Computed values

compound  symmetry  system  measured  method  remark  highest Γ-point phonon frequency [cm⁻¹]
ZrTaC2  P4/mmm  -  -  PBE  without LO-TO splitting  616
Li2AgSbBr6  Fm-3m, #225  -  -  SevenNet-l3i5 (machine-learned potential)  without LO-TO splitting  169
Cu2PbSnTe4  I-4  -  -  PBE+D3  without LO-TO splitting  190
Y2ScInN4  I4/mmm  -  -  PBE  without LO-TO splitting  502
zinc-blende ZnTe  -  uniaxial [001] strain of -1.6%  unstrained ZnTe (zinc blende, F-43m): highest zone-centre phonon 177 cm⁻¹ (single crystal, 300 K, off-resonance Raman)  PBE  without LO-TO splitting  171
Rb5CuSe3  P-62m, #189  (11-20) biaxial strain, ε∥ = +3%, ε⊥ = 0  -  PBE  without LO-TO splitting  163
SiSn  C2/c  +1% biaxial strain in the (001) plane  -  GFN1-xTB (tight binding)  without LO-TO splitting  508
2H-gold  -  -  -  PBE  without LO-TO splitting  144
ScCuOTe  Pmm2, #25  +2% isotropic strain within the (001) plane  -  PBEsol  without LO-TO splitting  341
SnGeO4  Cmmm  -  -  PBEsol  without LO-TO splitting  773
Hf3ZrO8  P-4m2, #115  -  -  PBEsol  without LO-TO splitting  669
Hg3S2Te  P3m1, #156  -  -  Stillinger-Weber (force field)  without LO-TO splitting  338
Cd4SSeTe2  P-42m, #111  -  -  PBEsol  without LO-TO splitting  243
tetradymite-type Sb2SeTe2  R-3m, #166  -  highest zone-centre phonon 168 cm⁻¹ (rhombohedral tetradymite-type, 300 K, polarised micro-Raman)  PBE+D3(BJ)  without LO-TO splitting  180
Y2InGaO6  P-6m2, #187  -  -  MACE-MPA-0 (machine-learned potential)  without LO-TO splitting  689
Na2TaNbS6  R3, #146  -  -  SevenNet-0 (machine-learned potential)  without LO-TO splitting  459